First-principles data

| crystal | symmetry | system | theory | remark | result | measured |
|---|---|---|---|---|---|---|
| barium antimonate | No. 162 | under biaxial strain of -3.6% in the (11-20) plane | WC | - | calculated minimum direct band gap 3.187 eV | - |
| YPbPI2 | No. 187 | at a pressure of 2 GPa | PET-OMAD-S+D3(BJ) (machine-learned potential) | - | softest optical mode frequency at q = 0 (negative if unstable) -148.6 cm-1 | - |
| cubic perovskite BaCrO3 | Pm-3m | - | SCAN | not the ground state | formation energy -2.63 eV atom⁻¹ | - |
| Al2PAs | No. 156 | -1.6% [0001] uniaxial strain | GW (G0W0 from PBE) | - | calculated minimum direct band gap 2.669 eV | - |
| MnCo3PbSn3 | No. 146 | - | DFT-LDA | - | density of states within about 0.2 eV of the Fermi energy 0.853 states/eV per atom; spin polarization around the Fermi energy -54.52 %; largest single-site spin moment (m_max) 2.255 μ_B | - |
| Zr3Si5Ge8 | No. 25 | - | DFT (PBE) | - | mass density 4.321 g/cm³; average nearest-neighbor distance ⟨d_NN⟩ 2.464 angstrom; unit cell dimension a 3.861 angstrom; unit-cell parameter b 7.869 angstrom; length of lattice vector c 12.59 angstrom; mean distance d_avg of the 4 nearest atoms from the Zr site 2.714 angstrom | - |
| WNbSi4 | No. 67 | - | PET-OMAD-S (machine-learned potential) | - | softest optical mode frequency at q = 0 (negative if unstable) 117.1 cm-1 | - |
| SrCu3AuSb2 | R3m | - | DFT-LDA | - | cell volume per atom 19.0 Å3/atom | - |
| Sn2OF2 | C2/m | -0.5% biaxial strain in the (001) plane | DFT-LDA | - | cell volume per atom 16.9 Å3/atom | unstrained Sn2OF2 (C2/m): volume = 18.87 Å³/atom (diffraction) |
| Al4PAs3 | No. 215 | - | DFT (r2SCAN) | - | conduction-band effective mass 0.30 mₑ | - |
| CoPtSi4 | No. 123 | - | PET-OMat-S (machine-learned potential) | - | second-order elastic constant C44 45.57 GPa | - |
| In3GaSe4 | No. 156 | (11-20) in-plane biaxial strain of +1%, no out-of-plane cell relaxation | HSE06@PBE | - | calculated bandgap 0.92 eV | - |